DFT results

At the HSE06 with spin-orbit coupling level, stannite-type ZnCu2GeS4 shows an E_inv (HSE06, negative for inverted bands) of 1.60 eV, a HSE06+SOC band gap of 1.60 eV and a HSE06 topological band gap of 0.00 eV. According to r2SCAN+DMFT at 600 K with a fixed double counting, Nd2Co2In [Cmmm] (remark: with mostly assumed scattering) has a paramagnetic DMFT electronic thermal conductivity at 600 K of 21.8 W/m-K. At the DFT-HSE06 level, BaSrLuBiO6 [P21] shows a calculated lowest direct bandgap of 3.87 eV, a calculated density of 7.82 g/cc and an E_hull (compound itself excluded from the hull) of 11 meV/atom. According to DFT-HSE06, OsAs12O20 [I23] has a calculated lowest direct bandgap of 1.90 eV. At the DFT-r2SCAN level, orthorhombic Ag3MgY4 [Pmmm] shows a volume of 24.6 Å^3/atom. According to r2SCAN+rVV10, orthorhombic Nd4O4Se3 [Amm2] (remark: 4f moments left out) has a net spin moment of 0.00 μ_B/atom. At the DFT-r2SCAN level, orthorhombic PdMgSr [Pnma] shows a calculated density of 4.84 g/cc, an E_hull (compound itself excluded from the hull) of -23 meV/atom, an E_coh per atom of 3.07 eV atom⁻¹ and a DOS at E_F of 0.40 per eV per atom. According to Boltzmann equation in r2SCAN+rVV10, Bi10Te3 [R-3m] has a r2SCAN BTE mode-averaged phonon linewidth normalized by frequency at 300 K of 1.38 %. At the Boltzmann equation in r2SCAN+rVV10, with Hg's mass set to 116.7 level, rhombohedral ordered Hg0.2Zn0.8S [R3m] (temperature: 300, mass of: Hg, mass: 116.7) shows a share of κ_lat due to interband phonon tunnelling at 300 K (r2SCAN, Boltzmann equation, mass substitution on one element) of 5.70 %, a Γ_4ph/Γ_total of heat-carrying phonons at 300 K (r2SCAN, BTE, mass of one element changed) of 25.1 %, a Λ_50 at 300 K (phonon BTE, r2SCAN, mass of one element changed) of 13.2 nm, a lattice thermal conductivity along the a axis at 300 K from the Boltzmann transport equation in r2SCAN with the atomic mass of one element changed of 3.63 W/m-K, a κ_L along b at 300 K (r2SCAN, phonon BTE, modified mass for one element) of 3.63 W/m-K and a κ_L along c at 300 K (r2SCAN BTE, mass of one atomic species changed) of 1.03 W/m-K. At the DFT-r2SCAN level, hexagonal Al2CuAgO4 [P-6m2] shows a max. principal κ_L (300 K, BTE, r2SCAN) of 45.30 W/m-K. According to r2SCAN+rVV10, MgHg3S4 [I-42m] has a net spin moment of 0.00 μ_B/atom. According to DFT-r2SCAN, monoclinic WSc2C2 [C2/c] has a logarithmic average phonon frequency ω_log in r2SCAN of 34.2 meV, a London magnetic penetration depth of the defect-free crystal from r2SCAN of 74 nm, a clean-limit coherence length (r2SCAN) of 2621 nm and a λ⟨ω²⟩ (r2SCAN) of 754 meV². At the DFT-r2SCAN level, Sr3Ga2P4 [C2/c] shows a bulk modulus K of 54 GPa. According to r2SCAN+U, ZnMn2O4 [I41/amd] (remark: without LO-TO splitting) has a highest optical phonon frequency at Γ of 670 cm⁻¹. In the lab, it shows a highest zone-centre phonon of 679 cm⁻¹ (tetragonal spinel, ceramic, 300 K, micro-Raman scattering). At the PBEsol, for the best-conducting or the mean polarisation level, tetragonal AgBaO2 [P4/mmm] (wavelength: 633, thickness: 10) shows a first plasmon energy E_p (best-conducting or mean polarisation) of 2.26 eV and an interband onset energy (interband ε₂ = 1, best-conducting or average polarisation) of 0.98 eV. According to anisotropic Eliashberg theory in PBEsol, cubic Ru2LiSi [Fm-3m] has an anisotropic Eliashberg T_c of 4.9 K. At the r2SCAN, from the Fermi surface level, trigonal Ru3Nb2Li [P-3m1] shows a ⟨ω_p⟩ of 4.69 eV. According to DFT-r2SCAN, the monoclinic AlAuCu4 (11-2) surface [C2/m] has a WF of 4.87 eV. At the r2SCAN+rVV10 level, tetragonal MgBaCl4 [I4_1/a] shows a volume of 28.2 Å^3/atom. At the DFT-r2SCAN level, cubic AlCu2Sc [Fm-3m] shows a width of the photon-energy interval showing hyperbolic behaviour of 0.00 eV, a C*_ab of 19, a CIE L* of 75.9, an a* of 5, a b* color value (+ yellow, − blue) of 19 and a minimum plasma frequency over polarization directions of 5.14 eV. According to DFT-r2SCAN, orthorhombic Ir5Ba2B4 [Fmmm] has an enthalpy of formation of -0.54 eV atom⁻¹. At the harmonic phonons (r2SCAN, with PBEsol+U's Born charges) level, TlNiAsO4 [R-3] shows a min ω_opt(Γ) (r2SCAN, < 0 if imaginary) of 40 cm⁻¹, a largest vibrational wavenumber at the Brillouin-zone centre (r2SCAN, LO shift omitted) of 854 cm⁻¹, a r2SCAN frequency of the softest cell-doubling mode (imaginary shown as negative) of 10 cm⁻¹, a wavenumber of the largest imaginary mode at the r²SCAN level (written as negative, 0 if absent) of 0 cm⁻¹, a highest phonon frequency calculated with r2SCAN of 862 cm⁻¹ and a phonon DOS centroid (r2SCAN) of 338 cm⁻¹. According to DFT-r2SCAN, tetragonal CdHf2 [I4/mmm] has a bulk modulus K of 94 GPa. At the DFT-HSE06 level, rhombohedral In2Zn3S6 [R3] shows a calculated lowest direct bandgap of 2.60 eV. In experiments on In2Zn3S6 (P3m1), the band gap is 2.8 eV (optical absorption). According to Boltzmann equation in r2SCAN+U, monoclinic V3BaO8 [P2_1/m] has a proportion of κ_lat due to intermode phonon tunnelling at 300 K (Boltzmann transport, r²SCAN+U) of 45.68 % and a mean phonon Γ/ω at 300 K (r2SCAN+U BTE) of 7.68 %. At the r2SCAN+U level, tetragonal V2Ni2SrO8 [I4_1cd] shows a calculated density of 4.67 g/cc and an E_hull (compound itself excluded from the hull) of -8 meV/atom. According to Boltzmann equation in r2SCAN, with Te's mass set to 32.1, orthorhombic BeHg2Te3 [Cmc2_1] (temperature: 300, mass of: Te, mass: 32.1) has a share of κ_lat due to interband phonon tunnelling at 300 K (r2SCAN, Boltzmann equation, mass substitution on one element) of 13.86 %, a Γ_4ph/Γ_total of heat-carrying phonons at 300 K (r2SCAN, BTE, mass of one element changed) of 24.1 %, a Λ_50 at 300 K (phonon BTE, r2SCAN, mass of one element changed) of 59.0 nm, a lattice thermal conductivity along the a axis at 300 K from the Boltzmann transport equation in r2SCAN with the atomic mass of one element changed of 0.62 W/m-K, a κ_L along b at 300 K (r2SCAN, phonon BTE, modified mass for one element) of 0.68 W/m-K and a κ_L along c at 300 K (r2SCAN BTE, mass of one atomic species changed) of 0.97 W/m-K. According to r2SCAN+rVV10, tetragonal ordered Hg0.4Cd0.4Zn0.2Se [I-4m2] has a bulk modulus K of 55 GPa. According to ensemble Monte Carlo (on r2SCAN's valleys corrected by HSE06), GaSiS3 [P-31m] (remark: with couplings borrowed from higher states) has an electron drift velocity v_d at E = 100 kV/cm of 0.44 10⁷ cm/s. At the DFT-HSE06 level, defect chalcopyrite Ga2CoS4 (remark: without scattering by spins) shows a lattice thermal conductivity κ_a at 300 K (Boltzmann transport, HSE06 hybrid functional) of 15.65 W/m-K, a HSE06 phonon thermal conductivity in the b direction at 300 K from Boltzmann transport theory of 15.65 W/m-K, a lattice thermal cond. κ_latt ∥ c (T = 300 K, HSE06, Boltzmann eq.) of 21.23 W/m-K, a κ_L,avg (300 K, isotopically pure, BTE, HSE06) of 17.80 W/m-K and a phonon thermal conductivity in the direction of highest conductivity at 300 K from HSE06 Boltzmann transport calculations of 21.23 W/m-K. According to DFT-HSE06, orthorhombic Tb2TeS2 [Immm] has a calculated density of 5.52 g/cc and an E_hull (compound itself excluded from the hull) of 1 meV/atom. According to Boltzmann equation in r2SCAN, orthorhombic Cu3Er2RbS5 [Cmcm] has a r2SCAN BTE mode-averaged phonon linewidth normalized by frequency at 300 K of 12.90 %.